PBEsol predicts that W2V2Ge3Si5 (space group Pm, No. 6) has a volume of 14 Å³/atom.
PBE+D3(BJ) predicts that ordered SnBr0.5I1.5 (space group P3m1, No. 156) has a volume of 39 Å³/atom.
In the lab, MnPd (P4/mmm) shows a volume of 14.84 Å³/atom (diffraction). SevenNet-l3i5 (machine-learned potential) gives MnPd intermetallic (space group P-6m2, No. 187) (remark: not the ground state) a volume of 13 Å³/atom.
PBEsol predicts that Ca2ZrGeO6 (space group Amm2, No. 38) has a volume of 13 Å³/atom.
PBEsol predicts that the barium strontium hafnium oxide BaSrHf2O6 (space group Fm-3m, No. 225) has a volume of 14 Å³/atom.
PBE predicts that Zr4ZnGeC2 (space group P-6m2, No. 187) (+1.2% uniaxial strain along [11-20]) has a volume of 17 Å³/atom.
PET-MAD-S 1.6 (machine-learned potential) predicts that monoclinic cobalt monogermanide (+4.5% biaxial strain in the (001) plane) has a volume of 14 Å³/atom.
PBE predicts that InAlCO (space group P63mc, No. 186) has a volume of 13 Å³/atom.
r2SCAN gives ordered Ga0.5Al0.5N (space group P3m1, No. 156) (+0.8% biaxial strain in the (0001) plane) a volume of 11 Å³/atom.
PBE gives ordered Ga0.75Al0.25As (space group Amm2, No. 38) (at 2 GPa) a volume of 23 Å³/atom.
PET-OMat-S (machine-learned potential) predicts that Nb3TaO8 (space group C222) has a volume of 12 Å³/atom.
MACE-MPA-0 (machine-learned potential) gives HfZr3O8 (space group C222) (+2.25% biaxial strain in the (001) plane) a volume of 15 Å³/atom.